Computed values

(100)-oriented tetragonal SrGa4 surface (No. 139), 8.8 Å slab
functional: PBEsol
workfunction: 3.85 eV

(100)-oriented monoclinic TaMnGe4 surface (No. 12), 16.3 Å slab
functional: PBEsol
remark: doubtful
workfunction: 4.57 eV

CrGeTe2 (Pnnm), (001) surface, 6.1 Å film
functional: LDA
workfunction: 4.65 eV

tetragonal FeTe (No. 129), 2D form, 4L
functional: rev-vdW-DF2
workfunction: 4.54 eV
experiment: FeTe (P4/nmm): work function = 4.43 eV (film, 10 layers, (001) face, UPS)

(001)-oriented orthorhombic NiAl surface (No. 59), 15.3 Å slab
functional: r2SCAN
workfunction: 3.92 eV
experiment: NiAl (Pm-3m): work function = 4.8 eV (single crystal, (110) face)

trigonal NbSSe (No. 156), 2D form, 2L
functional: PBE
remark: doubtful
workfunction: 4.91 eV

ZnIn2S4, Se_S (next to 3 Zn) in a sheet, 1 of 16 replaced
functional: PBEsol
remark: doubtful
workfunction: 6.57 eV

NbSe2 (P63/mmc), sheet, 4 layers
functional: PBE+D3(BJ)
workfunction: 5.56 eV
experiment: NbSe2 (P63/mmc): work function = 5.9 eV

(100)-oriented orthorhombic Ti4CN surface (No. 65), 7.1 Å slab
functional: PBE
workfunction: 3.63 eV

(0001)-oriented dhcp Al surface (No. 194), 7.1 Å slab
functional: SCAN
remark: doubtful
workfunction: 3.75 eV
experiment: Al (phase not stated): work function = 4.28 eV (electrode, literature value used for barrier calculation)

ScIr3, (111)-oriented film, thickness ≈ 9 Å, Ti substituted for the outermost Sc
functional: PBEsol
workfunction: 5.01 eV

(010)-oriented monoclinic TiIrO4 surface (No. 14), 7.3 Å slab
functional: PBEsol
workfunction: 6.08 eV

HfTe2 (P-3m1), sheet, 4 layers
functional: LDA
workfunction: 4.96 eV

TiTaSi4 (Pmma), (100) surface, 3.6 Å film
functional: LDA
workfunction: 4.63 eV

(110)-oriented tetragonal CoRh surface (No. 123), 5.6 Å slab
functional: LDA
workfunction: 4.94 eV

(11-20)-oriented trigonal MnFe2Co surface (No. 156), 3.7 Å slab
functional: PBE
remark: doubtful: the cells may differ in a second way, such as a distortion that only some of them made, so their differences needn't come from the stated change
workfunction: 4.28 eV